crystal, space group, case, method, remark, result, measured
CoNb2O6, Pbcn, -, DFT-LDA, -, site-resolved spin magnetic moment of Co 0.60 μ_B, -
La6IrP2Se3, "C2/m, #12", -, r²SCAN+rVV10, -, EFG tensor eigenvalue Vzz for Ir 21.1 ×10²¹ V/m²; ηQ(Ir) 0.45; Ir quadrupolar coupling magnitude 415 MHz; highest Ir NQR frequency 215 MHz, -
Ca2RuPtSn4, "Amm2, #38", -, r2SCAN meta-GGA, -, ηQ(Ru) 0.61; EFG tensor eigenvalue Vzz for Pt 7.76 ×10²¹ V/m²; ηQ(Pt) 0.75, -
ordered Ba0.5Sr0.5TiO3, "Fm-3m, #225", at the r2SCAN geometry, G₀W₀@PBE, -, calculated direct band gap 3.35 eV, "Ba0.5Sr0.5TiO3 (alloy, Pm-3m): smallest direct gap = 3.96 eV (film, optical transmittance)"
Mg3BN3, P4/mmm, "O on N's site, site 1c at 0.5 0.5 0, in the growth that favours it most", r²SCAN with HSE06 band edges, -, midgap formation energy -0.62 eV, -
ZnNiP4O12, C2/c, at 600 K, r²SCAN+U, -, lattice thermal conductivity along the a axis within a single 100 nm grain 1.3 W/mK; phonon thermal conductivity in the b direction inside one 100 nm grain 1.5 W/mK; intragrain lattice thermal conductivity along c for a grain size of 100 nm 1.3 W/mK, -
MnAu3Zn, "P21/m, #11", -, r²SCAN + SOC, -, Mn orbital magnetic moment (spin quantization axis along b) -0.008 μ_B; Mn orbital moment for magnetization along [1 0 0.26] -0.003 μ_B, -
CrAlSi, Cm, -, r²SCAN + SOC, -, MAE density 0.014 MJ/m³; magnetic anisotropy energy (MAE) 0.0034 meV per magnetic atom, -
NbRuPtCu, "Pmmm, #47", -, r2SCAN meta-GGA, -, ηQ(Nb) 0.54, -
PuNiIr, "Imma, #74", -, r2SCAN meta-GGA, -, Ir quadrupolar coupling magnitude 498 MHz; highest Ir NQR frequency 254 MHz, -
MnPd9Bi2, "P4/mmm, #123", -, r²SCAN + SOC, -, manganese orbital moment m_orb for S ∥ c 0.015 μ_B; mL(Mn) with spins along the a direction 0.020 μ_B, -
SrRhPdSb2, "P4/nmm, #129", -, r2SCAN meta-GGA, -, Pugh ratio (K/G) 3.33; transverse sound velocity 1.86 km/s; Debye-averaged speed of sound 2.10 km/s; Debye temperature (ΘD) 220 K, -
Mg3PtAu, "Fmmm, #69", 197Au Mössbauer parameters, r2SCAN meta-GGA, -, electric quadrupole splitting at the gold nucleus -2.42 mm/s; EFG tensor eigenvalue Vzz for Au -22.6 ×10²¹ V/m²; ηQ(Au) 0.23, -
EuCuP, "P63/mmc, #194", -, r²SCAN+U, -, molecular-field ordering temperature 51 K; Curie-Weiss temperature θCW 51 K; spin-wave bandwidth 5.9 meV; spin-wave stiffness constant D 19 meV Å²; A_exch 0.94 pJ/m, -
Sr3EuIrO6, R-3c, -, r2SCAN meta-GGA, -, Ir quadrupolar coupling magnitude 315 MHz; highest Ir NQR frequency 157 MHz, -
cubic BaZrO3, Pm-3m, "N on O's site, in the growth that favours it most", r²SCAN with HSE06 band edges, -, formation energy at the VBM for charge state +2 -1.09 eV, -
KIrV2O8, C2/m, 193Ir Mössbauer spectrum, r2SCAN meta-GGA, -, electric quadrupole splitting at the iridium nucleus -1.96 mm/s; EFG tensor eigenvalue Vzz for Ir -11.9 ×10²¹ V/m²; ηQ(Ir) 0.66, -
PbI2/Mo0.25W0.75S2 van der Waals heterostructure, -, -, r²SCAN+rVV10 with HSE06 band edges, -, CBM of the top layer relative to the bottom layer -0.412 eV, -
tetragonal lanthanum iron arsenide oxide, -, -, r²SCAN shifted to the HSE06 gap, -, threshold energy for direct absorption of 10 per micrometer 2.06 eV; coefficient of direct absorption for 589 nm light 14 per μm; ideal PCE at 0.5 μm absorber thickness (direct transitions only) 33.1 %, -
WOs3, "P63/mmc, #194", 189Os Mössbauer parameters, r2SCAN meta-GGA, -, Os quadrupole coupling constant -5.95 mm/s; EFG tensor eigenvalue Vzz for Os -8.36 ×10²¹ V/m²; ηQ(Os) 0.34, -
CrH2Br6, C2/c, -, r²SCAN+U+rVV10, -, electron density-of-states effective mass 13 m₀; effective density of states at the conduction band edge at 300 K 1.2e+21 per cm³; ΔE to next CB (same spin) 0.00 eV; effective mass of holes 4.5 m₀; hole DOS effective mass 6.1 m₀; effective density of states in the valence band at 300 K 3.8e+20 per cm³, -
RaMn(CO3)F2, P63/m, -, r²SCAN + SOC, -, MAE density 0.059 MJ/m³; magnetic anisotropy energy (MAE) 0.040 meV per magnetic atom, -
HgCd2S3, "Cmc21, #36", -, r²SCAN+rVV10, -, S a-axis RMS displacement at 298 K 0.128 Å; √⟨u_b²⟩ of S at 298 K 0.129 Å; root-mean-square displacement of sulfur along the c axis at 298 K 0.131 Å, -
skippenite (Bi2TeSe2), "R-3m, #166", p-type transport, r²SCAN + SOC, "The undoped crystal's own electrons and holes change the coefficient by 10 μV/K or more up to 10¹⁹ per cm³ at 300 K, up to 10²⁰ at 600 K and up to 10²⁰ at 900 K, and the second set's often at heavier doping and lower temperature too. Those values, of which some even have their sign reversed, hang on the gap, and on giving electrons and holes the same relaxation time. r2SCAN usually makes a gap too narrow. HSE06 gives these bands a gap of 0.19 eV", "Seebeck coefficient (1e+18 cm⁻³ doping, 600 K) -38 μV/K", -